DFT results

Crystal  Symmetry  Theory  Result  experiment
SnIr₈Si₁₃S₁₁  P1  hybrid DFT (HSE06)  calculated direct band gap 1.02 eV  -
Mg4As2O  Pnma  hybrid DFT (HSE06)  calculated direct band gap 1.17 eV; calculated band-gap energy (incl. SOC) 1.16 eV  -
Tl3InTiGeO10  P21/m  hybrid DFT (HSE06)  calculated direct band gap 1.88 eV; density 8.57 g cm⁻³  -
CdSiN2  Pna21  hybrid DFT (HSE06)  calculated direct band gap 3.34 eV  -
NaLiAl₂Te₄ (sodium lithium aluminum telluride)  I4̄  hybrid DFT (HSE06)  calculated direct band gap 3.22 eV; calculated band-gap energy (incl. SOC) 3.00 eV  -
MnBe₂P₂ (manganese beryllium phosphide)  P4̄m2  hybrid DFT (HSE06)  calculated direct band gap 1.63 eV  -
YPtSb (yttrium platinum antimonide)  F4̄3m  hybrid DFT (HSE06)  calculated direct band gap 0.79 eV; calculated band-gap energy (incl. SOC) 0.57 eV  band gap 0.16 eV (high-temperature resistivity)
K2PdAs2S5  Cmcm  hybrid DFT (HSE06)  calculated direct band gap 2.35 eV  -
Ba₇Ge₂S₆  Imm2  hybrid DFT (HSE06)  calculated direct band gap 1.79 eV; calculated band-gap energy (incl. SOC) 1.49 eV  -
corundum-type Ti₂O₃  R3̄c  hybrid DFT (HSE06)  calculated direct band gap 0.50 eV  -
Ga₂Te₃ (gallium telluride)  Cc  hybrid DFT (HSE06)  calculated direct band gap 1.51 eV; calculated band-gap energy (incl. SOC) 1.14 eV  Ga2Te3 (defect zincblende, F-43m): band gap 1.35 eV
AgGaP₂S₆  C2  hybrid DFT (HSE06)  calculated direct band gap 2.36 eV  -
La2MgS4  Fd-3m  hybrid DFT (HSE06)  calculated direct band gap 2.56 eV; density 3.63 g cm⁻³; energy relative to competing phases 126 meV atom⁻¹  -
FeSi₆P₄  P1  hybrid DFT (HSE06)  calculated direct band gap 1.40 eV  -
Be₃CdPo₄  I4̄2m  hybrid DFT (HSE06)  calculated direct band gap 1.61 eV; calculated band-gap energy (incl. SOC) 0.78 eV  -
Be₃Ge₂SiAs₆  I4̄2d  hybrid DFT (HSE06)  calculated direct band gap 1.40 eV; calculated band-gap energy (incl. SOC) 1.26 eV  -
PtSc₆Cl₁₀ (platinum scandium chloride)  P1̄  hybrid DFT (HSE06)  calculated direct band gap 1.36 eV; calculated band-gap energy (incl. SOC) 1.15 eV  -
ordered Sn₀.₂Ge₀.₆Si₀.₂  Cm  r2SCANh  calculated direct band gap 1.19 eV; calculated band-gap energy (incl. SOC) 1.12 eV; density 4.93 g cm⁻³; energy relative to competing phases 49 meV atom⁻¹  -
Cu₂AuPS₄  I4̄2m  HSE06+D3  calculated direct band gap 2.16 eV; calculated band-gap energy (incl. SOC) 1.99 eV; density 5.65 g cm⁻³  -
Mg₂ZnBN₃  P6₃/mmc  hybrid DFT (HSE06)  calculated direct band gap 2.10 eV  -
BeGa₂O₄ (beryllium gallium oxide)  Fd3̄m  hybrid DFT (HSE06)  calculated direct band gap 5.92 eV  -
WSeS  P3̄m1  HSE06+D3  calculated direct band gap 2.29 eV; calculated band-gap energy (incl. SOC) 1.06 eV; density 9.16 g cm⁻³; energy relative to competing phases 10 meV atom⁻¹  WSeS (P3m1): optical gap 1.84 eV (film, 1 layer, photoluminescence band centre); WSeS (alloy, P63/mmc): optical gap 1.77 eV (1 layer, micro-photoluminescence peak)
CdSiP2  I-42d  hybrid DFT (HSE06)  calculated direct band gap 2.01 eV; calculated band-gap energy (incl. SOC) 2.00 eV  smallest direct gap 2.65 eV (298 K), band gap 2.2 eV
Ba2Sc2O5  Ima2  hybrid DFT (HSE06)  calculated direct band gap 4.21 eV; calculated band-gap energy (incl. SOC) 4.20 eV  -
alpha-NaAlO₂  -  hybrid DFT (HSE06)  calculated direct band gap 6.86 eV  -
chalcopyrite BeSnAs₂  -  hybrid DFT (HSE06)  calculated direct band gap 1.55 eV; calculated band-gap energy (incl. SOC) 1.21 eV  -
TlNbTeO₆  Ima2  DFT (r2SCAN)  calculated direct band gap 3.35 eV  -
Cs₂AgVTeS₃  Cc  hybrid DFT (HSE06)  calculated direct band gap 2.16 eV; calculated band-gap energy (incl. SOC) 1.88 eV  -
AgMgIn₂V₃O₁₂  C2/c  DFT (PBEsol)  calculated direct band gap 2.23 eV  -
Sr10Ca2Ga4Al10O32Te  I-4  hybrid DFT (HSE06)  calculated direct band gap 2.49 eV; calculated band-gap energy (incl. SOC) 2.29 eV  -
SrTi₃O₇ (strontium titanium oxide)  P2₁/m  hybrid DFT (HSE06)  calculated direct band gap 4.42 eV; calculated band-gap energy (incl. SOC) 4.07 eV  -
LiSrSb (lithium strontium antimonide)  P6₃/mmc  hybrid DFT (HSE06)  calculated direct band gap 1.82 eV; calculated band-gap energy (incl. SOC) 1.19 eV  -